1. Ca₆As₂Cl₃Br₃ (P4mm, tetragonal): PET-OMAD-S (machine-learned potential) lowest Γ-point phonon frequency excluding acoustic modes (imaginary reported as negative) 34.29 cm⁻¹
2. MgScSe₂I (I4̄m2, tetragonal): optB86b-vdW lowest Γ-point phonon frequency excluding acoustic modes (imaginary reported as negative) 35.32 cm⁻¹
3. wurtzite SiC, (112̄0) biaxial strain, ε = -1%: MEAM (force field) lowest Γ-point phonon frequency excluding acoustic modes (imaginary reported as negative) 241.0 cm⁻¹
4. Ba₃VO₅ (I4/mcm, tetragonal): LDA lowest Γ-point phonon frequency excluding acoustic modes (imaginary reported as negative) -63.14 cm⁻¹
5. SnSi₃ (R3m, rhombohedral): PET-MAD-S 1.6 (machine-learned potential) lowest Γ-point phonon frequency excluding acoustic modes (imaginary reported as negative) 79.57 cm⁻¹
6. GaAlP2 (R3m), +3.6% shear strain between [0001] and [1-100]: GFN1-xTB (tight binding) lowest Γ-point phonon frequency excluding acoustic modes (imaginary reported as negative) 65.33 cm⁻¹
7. Ga2PAs (P3m1), -1.5% biaxial strain in the (0001) plane: PBEsol lowest Γ-point phonon frequency excluding acoustic modes (imaginary reported as negative) 63.98 cm⁻¹
8. Ga₄TeSe₂S (P3m1, trigonal): SevenNet-l3i5+D3(BJ) (machine-learned potential) lowest Γ-point phonon frequency excluding acoustic modes (imaginary reported as negative) 14.54 cm⁻¹
9. GeSSe (P3m1, trigonal), [11̄00] axis strained uniaxially by -0.5%: PBE+D3(BJ) lowest Γ-point phonon frequency excluding acoustic modes (imaginary reported as negative) 137.9 cm⁻¹
10. Pb4AlGa3Si4H4 (P3m1): PBEsol lowest Γ-point phonon frequency excluding acoustic modes (imaginary reported as negative) -33.02 cm⁻¹
11. TaNbW₂S₄Se₄ (P6̄m2, hexagonal), +1.6% (0001) biaxial strain, out-of-plane dimension fixed: PBE+D3(BJ) lowest Γ-point phonon frequency excluding acoustic modes (imaginary reported as negative) 14.14 cm⁻¹
12. sinoite (Si₂N₂O): PBEsol lowest Γ-point phonon frequency excluding acoustic modes (imaginary reported as negative) 175.5 cm⁻¹, average ε∞ 3.392, directionally averaged long-wavelength refractive index 1.842 [measured: refractive index 1.74 (at 589 nm, least principal value)]
13. fergusonite YNbO4 (C2/c), +2.25% uniaxial strain along [001], other dimensions held: PBEsol lowest Γ-point phonon frequency excluding acoustic modes (imaginary reported as negative) 128.9 cm⁻¹, average ε∞ 4.882, directionally averaged long-wavelength refractive index 2.210
14. Cd₂SbCl (R3m, rhombohedral): PBE+D3(BJ) lowest Γ-point phonon frequency excluding acoustic modes (imaginary reported as negative) 18.25 cm⁻¹
15. RuRhNi (P3m1, trigonal): PET-OMat-S (machine-learned potential) lowest Γ-point phonon frequency excluding acoustic modes (imaginary reported as negative) 113.8 cm⁻¹
16. AgSbOS (P3m1): MACE-MPA-0 (machine-learned potential) lowest Γ-point phonon frequency excluding acoustic modes (imaginary reported as negative) -133.4 cm⁻¹